Computed values

Task: estimate the hybrid DFT (HSE06) result for vanadium replacing Cd in Cd₂HgTe₃ (#5) (doped with 5.56% vanadium) (remark: doubtful).
Answer: calculated largest gap near EF 1.249 eV and calculated E_LUMO − E_HOMO 1.249 eV

Q: What does DFT (r2SCAN) give for Sb substituting for Si in In2Si2O7 (Fd-3m) (1 in 8)?
A: The calculated largest gap near EF is 2.255 eV and the calculated E_LUMO − E_HOMO is 0.000 eV.

Q: What does DFT (r2SCAN) give for Ru substituting for Ti in Ti2AlC MAX phase (P63/mmc) (1 in 16)?
A: The D(E) averaged from about 0.4 eV below to about 0.4 eV above EF is 0.428 states/eV per atom.

Task: estimate the hybrid DFT (HSE06) result for a neutral In vacancy (next to 2 As and 2 P) in In₄NP₂As (#25) (periodic cell with 32 atoms).
Answer: D(E) averaged from about 0.4 eV below to about 0.4 eV above EF 0.197 states/eV per atom

Task: estimate the PET-OMat-S+D3(BJ) (machine-learned potential) result for a two-dimensional (2D) nanosheet of ordered In₀.₇₅Ga₀.₂₅Te₀.₅Se₀.₅ (#6) (number of layers: 2).
Answer: cleavage energy Ecl 0.31 J m-2

Q: What does rVV10 give for a two-dimensional (2D) nanosheet of ordered Ga₀.₅Al₀.₅Se₀.₅S₀.₅ (#156) (number of layers: 2)?
A: The electron band mass is 0.51 m0.

Q: What does DFT (r2SCAN) give for Hf₅Rh₄Cu(110) surface (#123) (6.9 Å slab)?
A: The average distance from each atom to its closest neighbor is 2.719 Å, the extent of the slab's atomic coordinates along the surface normal is 4.729 Å and the separation of the closest pair of atoms is 2.628 Å.

Task: estimate the DFT-PBEsol result for a thin (001)-oriented layer of MoNiB₂ (slab thickness of about 13 Å, indexed in the ordered cell, Ni atoms nearest the surface replaced with Ir).
Answer: D(E) averaged from about 0.2 eV below to about 0.2 eV above EF 0.383 states/eV per atom

Q: What does MEAM (force field) give for MnCo₃(112̄0) surface (#187) (4.9 Å slab)?
A: The surface energy per unit area is 1.90 J m-2.

Task: estimate the DFT (LDA) result for P replacing N (site 3 of 5) in Hf₃Nb₄C₂N₅ (#1) (1 of 10 replaced) (remark: doubtful: it includes the strain energy of another functional's geometry).
Answer: substitution energy 4.43 eV

Task: estimate the DFT-PBEsol result for the (10-10) surface of Ti5Ni7 (P-3m1) (4.1 Å film).
Answer: surface energy per unit area 2.41 J m-2

Q: What does DFT (r2SCAN) give for As replacing Te in antiperovskite Na₃TeH (1 of 8 replaced)?
A: The total magnetization of the cell is 1 μB.

Task: estimate the r2SCAN+rVV10 result for Te substituting for S (next to 1 Cu and 3 Ti) in Cu2Ti3CrS8 (R-3m) (1 in 16) (remark: not the ground state).
Answer: substitution energy 1.82 eV

Task: estimate the rSCAN result for RuBiO₄ (#63).
Answer: calculated energy band gap 0.00 eV

Task: estimate the hybrid DFT (HSE06) result for LiFeW₂O₈ (#15) (remark: not the ground state).
Answer: calculated largest gap near EF 3.475 eV, calculated E_LUMO − E_HOMO 3.475 eV and max. atomic spin moment ms 4.168 μB
When it is measured, the ordered moment is 4.2 μB (for Fe, give or take 0.1, the amplitude of a nearly circular cycloid, at 5 K, by neutron diffraction, on a powder).

Q: What does DFT (LDA) give for the (100) surface of YNbSi (I4/mmm) (7.9 Å film) (remark: doubtful: it includes the strain energy of another functional's geometry)?
A: The surface energy per unit area is 2.02 J m-2.

Task: estimate the DFT-PBEsol result for Pd replacing Pt in Ba₂PtZn₂ (#12) (1 of 6 replaced).
Answer: D(E) averaged from about 0.4 eV below to about 0.4 eV above EF 0.626 states/eV per atom

Task: estimate the DFT (r2SCAN) result for Ta₂W₅(0001) surface (#166) (12.9 Å slab).
Answer: average distance from each atom to its closest neighbor 2.659 Å, extent of the slab's atomic coordinates along the surface normal 11.50 Å and separation of the closest pair of atoms 2.514 Å

Q: What does DFT (r2SCAN) give for Al replacing In (site 3 of 8) in ordered InP₀.₃₇₅As₀.₆₂₅ (#156) (1 of 24 replaced)?
A: The lattice parameter a is 4.242 Å, the c-axis lattice parameter is 27.89 Å, the ⟨d⟩ from the doped site to its 4 NNs is 2.475 Å and the relative change in volume per atom is -0.946 %.

Task: estimate the HISS result for Ca₃YZr₂N₆(010) surface (#12) (15.1 Å slab) (remark: doubtful: it includes the strain energy of another functional's geometry).
Answer: surface energy per unit area 2.01 J m-2

Task: estimate the SOGGA result for vanadium replacing Si in orthorhombic BeSiN₂ (#33) (1 of 8 replaced).
Answer: total magnetization of the cell 0.998 μB and max. atomic spin moment ms 0.902 μB

Task: estimate the DFT (r2SCAN) result for UVMoO₆ (#8) (remark: doubtful).
Answer: D(E) averaged from about 0.4 eV below to about 0.4 eV above EF 0.403 states/eV per atom and spin polarization ratio near the Fermi energy 99.41 %

Task: estimate the DFT (r2SCAN) result for RbZnAuTe2 (Cmme).
Answer: cell volume per atom 33.7 Å3/atom

Task: estimate the DFT-PBEsol result for the (100) surface of CeCoGe3 (I4mm) (8.5 Å film).
Answer: calculated energy band gap 0.00 eV
In the lab, bulk CeCoGe3 (BaNiSn3 type, I4mm) shows a band gap of 0 eV (a metal, no gap).